| compound | symmetry | case | method | remark | result | lab value |
|---|---|---|---|---|---|---|
| tetragonal calcium rhodium silicide CaRhSi<sub>3</sub> | No. 107 | - | r2SCAN | - | shear modulus G 40 GPa; Young's modulus E 107 GPa | - |
| Tb2NiGa | Amm2 | - | r2SCAN | - | enthalpy of formation -0.5 eV atom⁻¹ | - |
| orthorhombic WTe<sub>2</sub> | - | NSP calculation | r²SCAN+D4 | - | V/N 27 A^3/atom | - |
| orthorhombic ordered MgTe<sub>0.75</sub>S<sub>0.25</sub> | No. 31 | - | r²SCAN+rVV10 | - | magnetic moment 0.0 μ_B/atom | - |
| monoclinic Cd<sub>2</sub>Ge<sub>2</sub>As<sub>3</sub>P(201) surface | No. 5 | - | r2SCAN | - | surface energy 0.7 J m⁻² | - |
| hexagonal intermetallic Y<sub>3</sub>Pd<sub>5</sub> | No. 189 | - | r2SCAN | - | V/N 20 A^3/atom | - |
| rhombohedral scandium hafnium nitride ScHf<sub>4</sub>N<sub>5</sub> | No. 166 | - | r2SCAN | - | particle elongation (Gibbs–Wulff construction) 1.01; degree of flatness of the equilibrium particle shape 1; largest {hkl} Wulff area fraction 86 %; surface energy weighted by Wulff facet area fractions 1.67 J m⁻²; 5 nm particle formation energy -1.798 eV atom⁻¹; sphericity of the equilibrium crystal shape 0.82 | - |
| cubic titanium gallium nitride Ti<sub>3</sub>Ga<sub>2</sub>N | No. 213 | oxygen at an interstitial site | PBEsol | - | binding energy E<sub>b</sub> of one inserted O atom 2.05 eV; change in cell volume induced by one extra oxygen atom 10.3 Å3; change in total magnetization of the cell upon insertion of one O atom 0.00 μB | - |
| cubic intermetallic ScPt<sub>2</sub>Al | No. 225 | - | r2SCAN | - | magnetic moment 0.0 μ_B/atom | - |
| cubic magnesium nitride Mg<sub>3</sub>N<sub>2</sub> | No. 206 | - | r2SCAN | - | STH level depth 0.63 eV; self-trapping energy of the hole polaron 0.12 eV | - |
| hexagonal hafnium phosphide HfP | No. 187 | - | r²SCAN+rVV10 | - | site magnetic moment (max.) 0.29 μB; magnetization 0.24 T; magnitude of the spin polarisation P at the Fermi energy 5 %; energy of the lowest non-ferromagnetic order relative to the ferromagnetic state 8 meV per magnetic atom | - |
| NdNi2Bi2 | P4/nmm | - | r2SCAN | - | V/N 22 A^3/atom | - |
| rhombohedral magnesium zinc manganese oxide Mg<sub>18</sub>Zn<sub>8</sub>MnO<sub>27</sub> | No. 166 | - | r2SCAN | - | shear modulus G 103 GPa; Young's modulus E 259 GPa | - |
| rock-salt CaTe | Fm-3m | - | r²SCAN+rVV10 | - | V/N 32 A^3/atom | volume 31.93 Å³/atom (diffraction) |
| monoclinic sodium bismuth oxide Na<sub>5</sub>BiO<sub>5</sub> | No. 12 | - | r2SCAN | - | enthalpy of formation -1.5 eV atom⁻¹ | - |
| triclinic bismuth zinc vanadium oxide BiZn<sub>2</sub>VO<sub>6</sub> | No. 2 | - | the study of doping limits (r²SCAN, against HSE06's band edges) | - | n-type doping limit below the CBM 0.44 eV; E<sub>pin</sub>(p-type) − E<sub>VBM</sub> 1.22 eV | - |
| Er4AlS2 | Cmcm | (131) surface | r2SCAN | - | surface energy 1.1 J m⁻² | - |
| monoclinic HgSn<sub>3</sub>SbP | No. 11 | - | r²SCAN+rVV10 | - | shear modulus G 14 GPa; Young's modulus E 37 GPa | - |
| monoclinic Gd<sub>8</sub>Nb<sub>7</sub>O<sub>28</sub>(PO<sub>4</sub>) | No. 5 | - | r2SCAN | the magnetic order is undecided | magnetic moment 0.0 μ_B/atom | - |
| Cu2SiTe3 | Cc | interstitial N | a hydrogen-like model (on r²SCAN+rVV10's band mass) | a hydrogen-like estimate | acceptor level above the VBM 0.03 eV | - |
| AlSiSe3 | P-31m | - | HSE06 | - | calculated E<sub>gap</sub> 2.6 eV | - |
| rhombohedral intermetallic Ru<sub>2</sub>Pt<sub>3</sub> | No. 166 | - | r2SCAN | - | calculated E<sub>gap</sub> 0.0 eV | - |
| monoclinic beryllium phosphide BeP<sub>2</sub> | No. 15 | - | a fit to the RPA's screening (on r²SCAN's bands) | - | screening wavenumber 1.29 Å⁻¹ | - |
| BiScO4 | P2/c | - | PBEsol | - | bulk modulus B 141 GPa | - |
| monoclinic cobalt rhodium selenide CoRh<sub>2</sub>Se<sub>4</sub> | No. 12 | - | r2SCAN | - | shear modulus G 42 GPa; Young's modulus E 108 GPa | - |
| Ca2MgGe2O7 | P-421m | - | DD-r²SCANH with spin-orbit coupling | - | calculated E<sub>gap</sub> 7.3 eV | - |
| thortveitite-type Ca<sub>2</sub>As<sub>2</sub>O<sub>7</sub> | No. 12 | - | HSE06 | - | magnetic moment 0.0 μ_B/atom | - |
| tetragonal scandium niobium nitride Sc<sub>2</sub>NbN<sub>3</sub>(110) surface | No. 139 | - | r2SCAN | - | r²SCAN adsorption energy E<sub>ads</sub> of molecularly adsorbed NH<sub>3</sub> -0.71 eV | - |
| orthorhombic tantalum vanadium silicide Ta<sub>2</sub>V<sub>3</sub>Si<sub>3</sub>(101) surface | No. 72 | - | r2SCAN | - | surface energy 2.5 J m⁻² | - |
| rhombohedral copper germanide Cu<sub>5</sub>Ge | No. 155 | - | r²SCAN+rVV10 | - | shear modulus G 47 GPa; Young's modulus E 128 GPa | - |
| orthorhombic MgSe<sub>2</sub>O<sub>5</sub>(010) surface | No. 60 | - | r2SCAN | - | IP 7.0 eV | - |
| tetragonal Na<sub>8</sub>TbPaMo<sub>8</sub>O<sub>32</sub>(101) surface | No. 82 | - | r2SCAN | may be polar | surface energy 0.6 J m⁻² | - |